Calculated properties

## FeYC$_{2}$ (Amm2, No. 38)
SevenNet-0 (machine-learned potential) results
volume: 12.3 Å³ per atom

## pyrite-type ZnO$_{2}$, uniaxial strain ε = +1.5% along [111]
r2SCAN meta-GGA results
volume: 9.8 Å³ per atom

## Pd$_{8}$Fe (I4/mmm, No. 139)
DFT (PBEsol) results
volume: 14.3 Å³ per atom

## Ga$_{6}$Ni$_{5}$Mn (Immm, No. 71), +2% isotropic strain within the (001) plane
DFT (PBEsol) results
remark: not the ground state
volume: 12.2 Å³ per atom

## C$_{9}$H$_{6}$CrO$_{3}$ (P2$_{1}$/m, No. 11)
PET-OMat-S+D3(BJ) (machine-learned potential) results
volume: 11.1 Å³ per atom
experiment: volume = 11.10 Å³/atom (100 K, diffraction)

## Cu$_{3}$P (Pm$\bar{3}$m, No. 221)
r2SCAN+D3(BJ) results
volume: 20.1 Å³ per atom
experiment: Cu3P (P63cm): volume = 12.61 Å³/atom (diffraction)

## Zr4HfWN6 (C2/m)
PET-OMat-S (machine-learned potential) results
volume: 13.6 Å³ per atom

## Sn$_{3}$TiO$_{8}$ (Immm, No. 71), +2% isotropic strain within the (001) plane
MACE-MPA-0 (machine-learned potential) results
volume: 12.5 Å³ per atom

## Cu2Ga3Sn (Cmmm)
DFT (PBEsol) results
volume: 16.4 Å³ per atom

## MnUBa$_{2}$S$_{6}$ (Fm$\bar{3}$m, No. 225), uniaxial strain ε = +0.5% along [110]
r2SCAN meta-GGA results
volume: 25.1 Å³ per atom

## Bi$_{5}$V$_{2}$O$_{12}$ (C2/m, No. 12), (110)-layered antiferromagnetic order
r2SCAN meta-GGA results
volume: 14.2 Å³ per atom

## ordered Hf$_{0.5}$Zr$_{0.25}$Ti$_{0.25}$O$_{2}$ (Pm, No. 6), uniaxial strain ε = +2% along [001]
PET-MAD-S 1.6 (machine-learned potential) results
volume: 19.8 Å³ per atom

## PdCa$_{8}$ (Fm$\bar{3}$m, No. 225)
vdW-DF-cx results
volume: 37.9 Å³ per atom

## BaKP (F$\bar{4}$3m, No. 216), -1.2% isotropic strain within the (110) plane
DFT (PBEsol) results
volume: 35.3 Å³ per atom

## RaAg2SiS4 (I222)
r2SCAN meta-GGA results
volume: 24.1 Å³ per atom

## chalcopyrite AlAgSe$_{2}$
MS0 results
volume: 24.5 Å³ per atom
experiment: volume = 23.83 Å³/atom (diffraction)